Calculated properties

[G0W0 and the Bethe-Salpeter equation, for the lowest exciton, which may be dark or indirect] tetragonal scheelite BiVO4, r2SCAN-optimized structure (remark: estimated for the indirect exciton, with the direct one at 3.07 eV): calculated optical gap = 3.00 eV
[G0W0 and the Bethe-Salpeter equation, for the lowest exciton, which may be dark or indirect] CsLu7S11 [Cmce, orthorhombic], using the r2SCAN-rVV10 relaxed structure (remark: estimated for the indirect exciton, with the direct one at 3.28 eV): calculated optical gap = 3.21 eV
[G0W0 and the Bethe-Salpeter equation, for the lowest exciton, which may be dark or indirect] monazite-type PbCrO4, r2SCAN-optimized structure (remark: estimated for the indirect exciton, with the direct one at 2.58 eV): calculated optical gap = 2.52 eV [experimental value: band gap = 2.3 eV (monazite, monoclinic P21/n, optical absorption)]
[G0W0 and the Wannier-Mott model, for the lowest exciton, which may be dark or indirect] chalcopyrite CuGaTe2, using the r2SCAN-rVV10 relaxed structure (remark: with the binding by the Wannier–Mott model): calculated optical gap = 1.40 eV [experimental value: band gap = 1.24 eV (300 K, p-type)]
[G0W0 and the Wannier-Mott model, for the lowest exciton, which may be dark or indirect] α-CuN3, r2SCAN-optimized structure (remark: with the binding by the Wannier–Mott model): calculated optical gap = 2.64 eV [experimental value: band gap = 4.17 eV]
[G0W0 and the Wannier-Mott model, for the lowest exciton, which may be dark or indirect] Pb5S2I6 [C2/m], on the r2SCAN+rVV10 structure (remark: with the binding by the Wannier–Mott model): calculated optical gap = 2.69 eV [experimental value: optical gap = 2.0 eV (approximate value, reflection spectra)]
[G0W0 and the Wannier-Mott model, for the lowest exciton, which may be dark or indirect] wittichenite (BiCu3S3), r2SCAN-optimized structure (remark: estimated for the indirect exciton, with the direct one at 1.67 eV, and with the binding by the Wannier–Mott model): calculated optical gap = 1.54 eV [experimental value: optical gap = 1.45 eV (approximate value)]
[G0W0 and the Wannier-Mott model, for the lowest exciton, which may be dark or indirect] tetragonal Ru2Ge3, r2SCAN-optimized structure (remark: with the binding by the Wannier–Mott model): calculated optical gap = 0.60 eV [experimental value: band gap = 0.34 eV (high-temperature, thermal gap)]
[G0W0 and the Wannier-Mott model, for the lowest exciton, which may be dark or indirect] chalcopyrite AgGaSe2 [I-42d], on the r2SCAN structure (remark: with the binding by the Wannier–Mott model): calculated optical gap = 1.64 eV [experimental value: band gap = 1.83 eV (polycrystal, 10 K, photoluminescence)]
[G0W0 and the Wannier-Mott model, for the lowest exciton, which may be dark or indirect] CoSb3 skutterudite, r2SCAN-optimized structure (remark: with the binding by the Wannier–Mott model): calculated optical gap = 0.62 eV [experimental value: band gap = 0.23 eV (skutterudite)]